1. PdPt2Ni in Pmmm: DFT (PBE) density of states within about 0.2 eV of the Fermi level 1.567 states/eV per atom, mean Fermi velocity 2.708 10⁵ m/s, spin polarisation near the Fermi level -36.63 %, largest spin moment on one atom 0.811 μB
2. β-silicon nitride, neutral missing nitrogen atom (site 1 of 2), 42-site supercell: optB88-vdW net spin moment of the cell 1 μB, largest spin moment on one atom 0.203 μB
3. covellite copper monosulfide: revTPSS density of states within about 0.4 eV of the Fermi level 0.315 states/eV per atom
4. thortveitite-type cadmium pyroarsenate, (110) slab, 10.9-Å-thick slab: DFT (PBEsol) calculated band gap 1.92 eV
5. Ti3IrSi4 in Pmc21, neutral Ti vacancy (site 3 of 3), 32-atom cell: r2SCAN meta-GGA density of states within about 0.4 eV of the Fermi level 0.512 states/eV per atom
6. spinel zinc gallate in Fd-3m: SevenNet-0 (machine-learned potential) formation energy -1.81 eV/atom
7. ordered InAs0.4Sb0.6 in R3m, (11-20) slab, 4.5-Å-thick slab: HSE06 hybrid DFT ionization potential 5.30 eV
8. CuPt-ordered GaP0.5As0.5, (11-20) slab, 7.8-Å-thick slab: SCAN calculated band gap 1.32 eV [lab value: bulk GaP0.5As0.5 (alloy, F-43m): band gap 2.0 eV (300 K)]
9. simple cubic Ge in Pm-3m, neutral Ge vacancy, 32-atom cell: r2SCAN meta-GGA density of states within about 0.4 eV of the Fermi level 0.419 states/eV per atom
10. Pb2SnSe3 in P-3m1, (11-20) surface, 4.3 Å film: HSE06 hybrid DFT calculated smallest direct gap 2.011 eV [lab value: Pb2SnSe3 (alloy, Fm-3m): band gap 0.1 eV (film, doped, 2 K, infrared Landau-level magneto-spectroscopy)]
11. MoPI in P6_3mc, 2D form, number of layers: 4: LDA (VWN) density of states within about 0.2 eV of the Fermi level 0.356 states/eV per atom
12. TaTiC2 in R-3m, neutral nitrogen interstitial defect, 28-atom supercell, elemental reference states: DFT (PBEsol) formation energy 3.71 eV